Calculated properties

LaYCo (Immm), at 6 GPa by HSE06 => cell volume per atom 23.3 Å³/atom
SrAgSi (I4̄m2) by TM => cell volume per atom 24.4 Å³/atom
W₂AlC (P6₃/mmc), -0.75% biaxial strain in the (10-10) plane by r²SCAN => cell volume per atom 13.1 Å³/atom
GaAl₃P₂As₂ (Pmm2), at 1.5 GPa by HSE06 => cell volume per atom 21.2 Å³/atom
NaTe (P6₃/mmc) by LDA => cell volume per atom 30.2 Å³/atom
Mg2Si2PAs3 (C2) by HSE06 => cell volume per atom 22.6 Å³/atom
MgAs4O8 (P-1) by r2SCAN+D3(BJ)-ATM => cell volume per atom 13.8 Å³/atom
NiCuTe (F4̄3m), at 20 GPa by LDA => cell volume per atom 14.0 Å³/atom
HfRh₂Zn (P4/mmm) by LDA => cell volume per atom 14.4 Å³/atom
defect chalcopyrite cadmium indium telluride, at 2 GPa by r²SCAN => cell volume per atom 34.0 Å³/atom; vs measured: CdIn2Te4 (I-4) at ambient pressure: volume = 34.10 Å³/atom (diffraction)
PtPd₆Cu (Fm3̄m) by EAM (force field) => cell volume per atom 14.3 Å³/atom
SnSi₃ (Cmcm) by PET-OMAD-S (machine-learned potential) => cell volume per atom 23.1 Å³/atom
cinnabar (HgS) (P3221), +1.6% biaxial strain in the (11-20) plane by PBEsol+D3 => cell volume per atom 20.6 Å³/atom; vs measured: unstrained HgS (P3221): volume = 23.55 Å³/atom (diffraction)
MgZnS2 (R3m) by MACE-MPA-0 (machine-learned potential) => cell volume per atom 21.7 Å³/atom
InGa₂AlP₄ (P3m1) by PBEsol => cell volume per atom 21.5 Å³/atom
kotulskite (palladium monotelluride) (P6₃/mmc) by rMS-RPBEl => cell volume per atom 21.3 Å³/atom; vs measured: volume = 21.17 Å³/atom (diffraction)